HgCd₄S₄Te [Cm], +1.6% biaxial strain in the (001) plane
functional: HSE06 hybrid DFT
lattice constant a: 14.35 Å
lattice parameter b: 4.339 Å
cell parameter along the c axis: 10.40 Å
theoretical density: 5.441 g/cm^3
average nearest-neighbor distance: 2.593 Å
d_min(S–first shell): 2.560 Å

copper tin zinc oxide (CuSnZn₂O₄) [Imm2], at 8 GPa
functional: rev-vdW-DF2
lattice constant a: 5.499 Å
lattice parameter b: 5.504 Å
cell parameter along the c axis: 6.525 Å
theoretical density: 6.339 g/cm^3
average nearest-neighbor distance: 2.008 Å
d_min(O–first shell): 1.968 Å

Ni₂CuAl₄ intermetallic [C2/m]
functional: r2SCAN meta-GGA
lattice constant a: 10.55 Å
lattice parameter b: 2.738 Å
cell parameter along the c axis: 6.550 Å
theoretical density: 5.080 g/cm^3
average nearest-neighbor distance: 2.410 Å
β angle of the conventional unit cell: 93.67 °

Ta₃Mo₄ intermetallic [I4/mmm]
functional: r2SCAN meta-GGA
lattice constant a: 3.206 Å
cell parameter along the c axis: 22.54 Å
theoretical density: 13.29 g/cm^3
average nearest-neighbor distance: 2.756 Å
shortest Mo nearest-neighbor distance: 2.718 Å

Ac₂SiI₂ [P3̄m1]
functional: rev-vdW-DF2
lattice constant a: 4.625 Å
cell parameter along the c axis: 11.00 Å
theoretical density: 5.996 g/cm^3
average nearest-neighbor distance: 3.271 Å
d_min(Ac–first shell): 3.177 Å
longest center-to-vertex distance in the Ac coordination polyhedron: 3.411 Å

FeLiC₂O₆ [R3̄]
functional: r2SCAN meta-GGA
remark: not the ground state
lattice constant a: 4.629 Å
cell parameter along the c axis: 14.93 Å
theoretical density: 3.286 g/cm^3
average nearest-neighbor distance: 1.447 Å

HfRh₆Sn intermetallic [P4/mmm]
functional: DFT (PBEsol)
lattice constant a: 3.904 Å
cell parameter along the c axis: 7.791 Å
theoretical density: 12.79 g/cm^3
average nearest-neighbor distance: 2.754 Å

PtN2O2 [R-3m]
functional: r2SCAN+rVV10
lattice constant a: 3.145 Å
theoretical density: 6.371 g/cm^3
average nearest-neighbor distance: 1.666 Å

B2 RuTi [Pm3̄m]
functional: r2SCAN meta-GGA
lattice constant a: 3.070 Å
theoretical density: 8.549 g/cm^3
average nearest-neighbor distance: 2.659 Å
d_min(Ru–first shell): 2.659 Å
longest center-to-vertex distance in the Ru coordination polyhedron: 2.659 Å
measured: a = 3.06 Å

SiH₄ [C2/c], at 4 GPa
functional: HSE06+D3
remark: doubtful: two programs disagree under rev-vdW-DF2
lattice constant a: 7.425 Å
lattice parameter b: 3.870 Å
cell parameter along the c axis: 7.186 Å
relative volume variation: -32.71 %

C₂N₂S₂Se [Pnma]
functional: r2SCAN+D3(BJ)
lattice constant a: 9.665 Å
lattice parameter b: 12.91 Å
cell parameter along the c axis: 4.308 Å
theoretical density: 2.410 g/cm^3
average nearest-neighbor distance: 1.462 Å
d_min(C–first shell): 1.163 Å
measured: a = 9.89, b = 13.036, c = 4.423 Å (diffraction structure refinement, on the paper's own axes)

SrNbS3 [Pm-3m]
functional: r2SCAN meta-GGA
lattice constant a: 4.838 Å
theoretical density: 4.059 g/cm^3
average nearest-neighbor distance: 2.619 Å